Simulation summary

When GeSe (Pnma) is measured, a = 10.84 Å (orthorhombic layered alpha phase, powder, Pnma setting, X-ray diffraction reference card, on the paper's own axes) and the density is 5.52 g/cm³ (orthorhombic). rev-vdW-DF2 predicts that α-germanium selenide has a unit-cell edge length a of 11.07 Å, a ρ of 5.335 g cm⁻³, a mean nearest-neighbour (NN) spacing of 2.584 Å and a shortest distance between germanium and a neighbouring atom of 2.584 Å.
AM05 predicts that RuNbN2 (P4/mmm) (at 9 GPa) has a calculated band gap of 0.0 eV.
DFT-r2SCAN gives a sheet of TlGaS2 (on the lattice of TlGaSe2) (remark: doubtful) an ionization potential (IP) of 6.0 eV.
DFT (LDA) predicts that GaInPAs (#115) ((001)-plane biaxial strain: +1.5%) has a lowest zone-center optical phonon frequency (negative if imaginary) of 50.26 1/cm.
DFT-PBE predicts that Sn₂NiCu₂Ag₃ (#6) has a unit-cell edge length a of 5.037 Å, a lattice parameter b of 4.565 Å, a c lattice constant of 5.828 Å, a ρ of 9.254 g cm⁻³, a mean nearest-neighbour (NN) spacing of 2.754 Å and a β (conventional cell) of 90.85 deg.
PET-MAD-S 1.6 (machine-learned potential) gives Ga₂LiNaTe₄ (#121) a mean atomic volume of 32 A^3/atom.
MACE-MPA-0 (machine-learned potential) gives NiCo₆Fe₂Si₃ (#139) (uniaxially strained by +1% along [100]) a strain energy E_s of 0.661 meV per atom and an axial stress under uniaxial loading (tensile positive) of 1.985 GPa.
DFT (LDA) gives AlAuMn₂ (#47) ((001)-plane biaxial strain: -0.75%) a N(E) within ~0.2 eV of E_F of 0.903 states/eV per atom, an average Fermi velocity of 2.773 10⁵ m/s, a DOS spin polarization near E_F of -31.69 % and a largest local spin magnetic moment μ_spin of 2.646 μ_B.
DFT-r2SCAN predicts that SnZnLi₃ (#160) has a N(E) within ~0.2 eV of E_F of 0.206 states/eV per atom.
DFT (LDA) gives In2NSb (P3m1) (remark: doubtful) an average Fermi velocity of 3.566 10⁵ m/s.
When ZrSiO4 (zircon, I41/amd) is measured, the bulk modulus is 225 GPa. DFT-PBEsol gives ZrSiO4 (Cmmm) a bulk elastic modulus of 248 GPa.
rigid-ion Morse (force field) predicts that SnMg₂GeO₆ (#8) ((100)-plane biaxial strain: -0.8%) has a strain energy E_s of 0.957 meV per atom and an avg. in-plane stress (+ = tension) of -1.652 GPa.
DFT (LDA) predicts that Ti₂Cl₃Br₃ (#6) (remark: doubtful: it includes the strain energy of another functional's geometry) has a formation energy from the elements of -1.7 eV per atom.
When unstrained Si3N4 (amorphous) is measured, the band gap is 5.0 eV (approximate value). PBE+D3 gives beta-silicon nitride (under +3% shear between [112̄0] and [11̄00]) a calculated band gap of 4.3 eV.
PBE+D3(BJ) gives Zn₂SO₄ (#13) ((001)-plane biaxial strain: -0.75%) a first-shell O bond distance (max.) of 1.508 Å and an ε_⊥ (normal to the (001) plane) of 0.790 %.
DFT-PBEsol gives Ti2NbVO8 (Pmmm) (+1% biaxial strain in the (100) plane) a magnetic moment per atom of 0.1 μ_B/atom.